Simulation summary

* BaMoP2O8 (space group C2/m), +1% (001) biaxial strain: LDA maximum local spin moment 1.548 Bohr magnetons [observed: BaMoP2O8 (C2/m): ordered moment 1.42 μB (for Mo, with a calculated covalent form factor, at 1.5 K, by neutron diffraction, on a powder)]
* PtAu (space group Imma): EAM (force field) total energy with respect to the R-3m-ordered phase -18.11 meV per atom
* LaSbAl2O6 (space group I-42m): PBE theoretical E_g 1.71 eV
* CuAgCl2 (space group P4/mmm): PET-MAD-S 1.6 (machine-learned potential) softest optical mode frequency at q = 0 (negative if unstable) -105.9 cm⁻¹
* NbBi (space group I41md), +1.6% equibiaxial strain in (001), other strain components zero: LDA energy relative to the unstrained structure 10.94 meV per atom, mean in-plane normal stress in the tension-positive convention 4.707 GPa
* NaInS2 (space group I-42d): HSE06@PBE theoretical direct gap E_g,dir 2.979 eV
* Sc2GaAl3N6 (space group Cm): optB88-vdW volume per atom 9.8 Å^3/atom
* LaNi2Ge2 (space group I4/mmm): r²SCAN density of states within about 0.2 eV of the Fermi energy 0.777 states/eV per atom
* diamond (carbon), ε = -3% along [001], all other strain components zero: PBE average nearest-neighbor distance ⟨d_NN⟩ 1.531 angstrom, shortest C–neighbor distance in the first coordination shell 1.531 angstrom, longest C bond length in the first coordination shell 1.531 angstrom
* Ge6TeS2Se3 (space group Cm): PBE volume per atom 25.9 Å^3/atom
* GeSn3O8 (space group Cmmm): rev-vdW-DF2 electron band mass 0.13 mₑ
* SnSb2Te4 (space group R-3m), -0.8% (0001) biaxial strain: rev-vdW-DF2 (0001) out-of-plane strain 0.972 %
* Mo6CoIr (space group Pm-3), +0.75% (111) biaxial strain: PW91 density of states within about 0.2 eV of the Fermi energy 1.257 states/eV per atom, spin polarization near the Fermi level -10.79 %, maximum local spin moment 1.151 Bohr magnetons
* MgSnSiO5 (space group Amm2), +1.6% uniaxial strain parallel to [001]: r²SCAN theoretical direct gap E_g,dir 3.240 eV
* titanium dioxide (space group Fd-3m), -1.2% (001) biaxial strain: Buckingham (force field) energy relative to the unstrained structure 0.669 meV per atom, mean in-plane normal stress in the tension-positive convention -0.348 GPa
* Ta2Nb3N5 (space group C2/m), at 4 GPa: r²SCAN lattice parameter along the a axis 10.38 angstrom, unit cell dimension b 3.053 angstrom, cell parameter along the c axis 7.639 angstrom, crystallographic density D_x 11.09 g/cc, average nearest-neighbor distance ⟨d_NN⟩ 2.149 angstrom, shortest N–neighbor distance in the first coordination shell 2.073 angstrom
* magnesium chloride (space group P42/mnm): HSE06@PBE theoretical direct gap E_g,dir 5.948 eV [observed: MgCl2 (R-3m): band gap 9.2 eV]
* Pb2HfTiO6 (space group P4/mmm): LDA theoretical E_g 1.62 eV
* MgSn7O8 (space group R3m): r²SCAN volume per atom 19.9 Å^3/atom
* zinc germanium nitride (space group R3m), under 5 GPa: PBEsol lattice parameter along the a axis 3.153 angstrom, cell parameter along the c axis 15.61 angstrom, crystallographic density D_x 6.156 g/cc, average nearest-neighbor distance ⟨d_NN⟩ 1.858 angstrom, longest N bond length in the first coordination shell 2.049 angstrom, relative volume change -2.835 %
* CaPbTi2O6 (space group P4/mmm): GW (G₀W₀@PBE) theoretical E_g 3.17 eV
* η-Cu2In, under 10 GPa: PBE volume per atom 14.3 Å^3/atom
* cubic perovskite PbSnO3 (space group Pm-3m): RPBE electron band mass 0.25 mₑ
* vanadium disulfide, 2D sheet: HSE06 maximum local spin moment 1.048 Bohr magnetons